| Compound | Space group | Case | Method | Remark | Result | measured |
|---|---|---|---|---|---|---|
| AlBPSb | P3m1 | +2% biaxial strain in the (0001) plane, other dimensions held | r2SCAN+D3(BJ) | - | E_strained − E_unstrained 10.58 meV per atom; avg. in-plane stress (+ = tension) 4.416 GPa | - |
| MgHf3N4 | Pm-3m | +2.4% shear strain between [001] and [110] | HSE06 | - | electronic DOS in a window of about ±0.2 eV centered on the Fermi energy 0.128 states/eV per atom; E_strained − E_unstrained 3.601 meV per atom; shear stress 4.260 GPa | - |
| Ge3C | R3m | - | PBEsol | - | C33 223.5 GPa; C44 53.22 GPa; Drude ħω_p (rms average over x, y and z) 2.429 eV; bare in-plane plasma frequency ω_p,ab 2.813 eV; (ρλ)_avg over directions 48.95 10⁻¹⁶ Ω m²; product of resistivity and electron mean free path in the ab plane 38.10 10⁻¹⁶ Ω m² | - |
| TaVMoRu | F-43m, #216 | - | LDA | - | average volume per atom 14.4 Å3/atom | - |
| CsBrF2 | R-3m | - | evGW0@r2SCAN | - | calculated direct band gap 7.581 eV | - |
| V2MoCr | Fm-3m, #225 | -0.75% strain applied along the [110] axis | r2SCAN-L | - | average volume per atom 13.3 Å3/atom | - |
| Sc2N | R-3m, #166 | - | r2SCAN | - | 300 K lattice-scattering resistivity in the basal plane 34.94 μΩ·cm; ρ_ph(300 K) along c 124.2 μΩ·cm; electron-phonon coupling strength λ 0.334; mean free path of electrons at 300 K 3.853 nm | - |
| WMoRuPt | Ama2, #40 | - | HSE06 | - | electronic DOS in a window of about ±0.2 eV centered on the Fermi energy 0.353 states/eV per atom | - |
| RbCdCl3 | P63/mmc | +1.5% biaxial strain in the (10-10) plane | PBEsol | - | average volume per atom 28.9 Å3/atom | unstrained RbCdCl3 (Pnma): volume 26.90 Å³/atom (diffraction) |
| WNi3Ga2 | P4/mmm, #123 | - | r2SCAN-L | - | electronic DOS in a window of about ±0.2 eV centered on the Fermi energy 0.631 states/eV per atom | - |
| YPd6Al | P4/mmm, #123 | - | HSE06 | - | calculated electronic band gap 0.00 eV | - |
| CaZrPt2 | P4/mmm | - | HSE06 | doubtful | electronic DOS in a window of about ±0.2 eV centered on the Fermi energy 0.448 states/eV per atom; mean Fermi velocity ⟨v_F⟩ 6.139 10⁵ m/s | - |